Simulation summary

PBEsol+D3(BJ) predicts that a (11-20)-oriented MgO2Zn surface (R-3m) (8.9-Å-thick slab) has an EA of 3.6 eV.
DFT-PBEsol predicts that the (100) surface of Ag2InGaSe4 (I-4) (12.0 Å film) has an EA of 5.2 eV.
SCAN predicts that an atomically thin sheet of orthorhombic germanium selenide (layer count 1) has an EA of 3.4 eV. Experiment gives GeSe (Pnma) an electron affinity of 4.27 eV (ionisation energy less the band gap).
r2SCANh gives a (11-20)-oriented CHgOSn surface (R3m) (3.6-Å-thick slab) an EA of 4.2 eV.
HSE06@PBE gives an atomically thin sheet of Mo2SSe3 (Cm) (layer count 1) (remark: doubtful) an EA of 3.3 eV.
SCAN predicts that an atomically thin sheet of antimony trisulfide (C2/m) (2-layer-thick film) has an EA of 4.8 eV.
vdW-DF-cx predicts that a (10-10)-oriented 4H-silicon carbide surface (10.7 Å thick hydrogen-passivated film) has an EA of 2.6 eV.
rSCAN gives an atomically thin sheet of BrCl3Mg2 an EA of 2.7 eV.
DFT-r2SCAN gives an atomically thin sheet of ReS8V3 an EA of 5.9 eV.
rev-vdW-DF2 predicts that a sheet of orthorhombic GeS (Pnma) (3 layers) has an EA of 3.8 eV. In experiments on GeS (Pnma), the electron affinity is 4.11 eV (photoemission ionisation energy minus band gap).
r2SCAN+D4 gives an atomically thin sheet of Ga3InSe4 (P21/m) (3-layer-thick film) (remark: doubtful) an EA of 4.0 eV.
DFT-r2SCAN predicts that a (11-20)-oriented MgSe2Zn surface (R3m) (12.4-Å-thick slab) has an EA of 3.5 eV.